First-principles data

GW (G₀W₀@r2SCAN) gives Br1 Cl2 Cs1 [P63/mmc] (start: r²SCAN) a theoretical bandgap of 5.01 eV.
r2SCAN+U, with HSE06's ε∞ predicts that Cu2 Mn1 O8 Ti2 [C2/m] has a static k value of 21.6.
r²SCAN predicts that C5 Ge1 Si4 [Imm2] has a net magnetic moment μ of 0.00 Bohr magnetons per atom.
r²SCAN gives Ca1 N1 Nd2 S2 [P-3m1] a cell volume per atom of 21.0 A^3/atom.
r2SCAN+rVV10 gives CaZrO3 [R-3c] a cell volume per atom of 13.1 A^3/atom. In the lab, CaZrO3 (Pm-3m) shows a volume of 12.99 Å³/atom (diffraction).
r2SCAN+rVV10 gives InGaP2 [Pmc21] a net magnetic moment μ of 0.00 Bohr magnetons per atom.
r²SCAN predicts that the (11-20) surface of Ta2NiAl3 [R-3m] (no spin) has a workfunction of 4.34 eV.
GGA-PBEsol predicts that Mn1 P5 Si1 [Cm] has an elastic shear modulus of 111 GPa and an E of 264 GPa.